DFT results

Within DFT (PBEsol), FeIr2 (P-3m1) (spins 120° spiral) is found to have a net spin moment of 0.0 μB/atom.
TiTaFeIr (F-43m) was studied in r²SCAN+rVV10, where its net spin moment equals 0.4 μB/atom.
Ni2VTaO6 (R3) was studied in r2SCAN meta-GGA, where its net spin moment equals 0.2 μB/atom.
YFeC2 (Amm2) was studied in SOGGA11, where its net spin moment equals 0.2 μB/atom.
Experiment gives Fe0.5Ni0.5 (alloy, Fm-3m) at ambient pressure a saturation moment per atom of 1.69 μB (experimental value quoted from Swartzendruber et al.). L10 FeNi (at p = 8 GPa) was studied in DFT-LDA, where its net spin moment equals 1.5 μB/atom.
Within DFT (PBEsol), MoMn2Al5 (I4/mmm) (uniaxial ε_[100] = -4.5%, ε_⊥ = 0) is found to have a net spin moment of 0.5 μB/atom.
Within r2SCAN meta-GGA, Fe4CoPt3 (P4/mmm) (on the lattice of Fe4CoNi3) is found to have a net spin moment of 1.7 μB/atom.
Co3Pt5 (P4/mmm) was studied in HSE06 hybrid DFT, where its net spin moment equals 1.0 μB/atom.
Ti8V3CrIr4 (Pm-3m) was studied in DFT (PBEsol), where its net spin moment equals 0.3 μB/atom.
Co5AgCu (I4mm) was studied in DFT (PBEsol), where its net spin moment equals 1.2 μB/atom.
ZnNi2Br6 (P-31m) (fixed CdNi2Br6 cell) was studied in DD-r²SCANH, where its net spin moment equals 0.4 μB/atom.
TiMnTe4 (C2/m) (+1.6% equibiaxial strain in (100)) was studied in MS0, where its net spin moment equals 0.6 μB/atom.